We ran PBE+D3(BJ) on a nanosheet of HfZrSe3Te (space group P21/m) (1-layer) and found that its work function is 5.0 eV.
When a neutral Ga vacancy (site 1 of 2) in a sheet of GeGa2Te4 (28-atom cell) is calculated with PBE (remark: doubtful), the work function is 4.2 eV.
We ran PBEsol on the (100) surface of Tl2PbSnTe4 (space group C2/m) (14.8 Å film) and found that its work function is 4.2 eV.
We ran LDA on the (001) surface of beta-FeB (space group Pnma) (thickness t = 6.0 Å) and found that its work function is 4.8 eV. When FeB (Pnma) is measured, the work function is 3.6 eV.
When a (001) film of NiSi (about 11 Å thick, with Pd for the outermost Ni) is calculated with PBE, the work function is 4.5 eV.
We ran PBE on the (100) surface of NaMnP (space group P4/nmm) (thickness t = 7.5 Å) and found that its work function is 3.3 eV.
We ran PBEsol on a thin (110)-oriented layer of AuCu (~10 Å thick, outermost Au replaced by Ir) and found that its work function is 5.4 eV.
When the (010) surface of HfTiC (space group Cmmm) (thickness t = 15.3 Å) is calculated with PBEsol, the work function is 3.6 eV.
When a nanosheet of C (space group Fmmm) (2-layer stack) is calculated with vdW-DF2, the work function is 4.7 eV. As measured, C (P63/mmc) has a work function of 4.8 eV (film, 7 layers, Kelvin probe force microscopy in ultra-high vacuum).
When the (100) surface of Ca4AsSbO (space group I4mm) (thickness t = 11.4 Å) is calculated with HSE06 (remark: doubtful: the step to a band edge, which was taken from another method's bands, may not hold here), the work function is 3.2 eV.
When the (111) surface of Au (thickness t = 9.3 Å) is calculated with PBE, the work function is 5.3 eV. Experiment gives the (111) surface of Au (Fm-3m) a work function of 5.31 eV ((111) face).
When a sheet of WTe2 (space group Pmn21) (1 layer) is calculated with LDA, the work function is 4.6 eV. In experiments on WTe2 (Pmn21), the work function is 4.9 eV ((001) face, laser ARPES).
When a sheet of FeIBr is calculated with PBEsol (remark: doubtful), the work function is 4.8 eV.
We ran PBE on the (001) surface of MnP-type NiGe (thickness t = 5.8 Å) and found that its work function is 4.4 eV.
When the (100) surface of IrPtO4 (space group P-421m) (thickness t = 6.9 Å) is calculated with LDA, the work function is 6.8 eV.
When the (10-10) surface of Hf3CN2 (space group P6322) (thickness t = 4.7 Å) is calculated with r²SCAN, the work function is 3.9 eV.
We ran LDA on the (110) surface of TiGeSi (space group F222) (thickness t = 4.3 Å) and found that its work function is 4.0 eV.
We ran r²SCAN on the (100) surface of D022 VAl3 (space group I4/mmm) (3.7 Å film) and found that its work function is 4.5 eV.
We ran PBE on a thin (110)-oriented layer of AgPb (~13 Å thick, outermost Ag replaced by Au) and found that its work function is 4.1 eV.
We ran PBE on the (11-20) surface of PdNi (space group R-3m) (thickness t = 4.0 Å) and found that its work function is 4.6 eV.
We ran PBE on the (001) surface of Ti2Sb (space group I4/mmm) (thickness t = 22.2 Å) and found that its work function is 3.5 eV.
We ran LDA on the (010) surface of W3Ge2Si4 (space group Fmm2) (thickness t = 6.9 Å) and found that its work function is 4.6 eV.
When the (10-10) surface of CaHgSb (space group P-62m) (thickness t = 13.8 Å) is calculated with PBEsol, the work function is 3.3 eV.
When the (001) surface of WNi4 (space group I4/m) (thickness t = 7.1 Å) is calculated with PBEsol, the work function is 4.9 eV.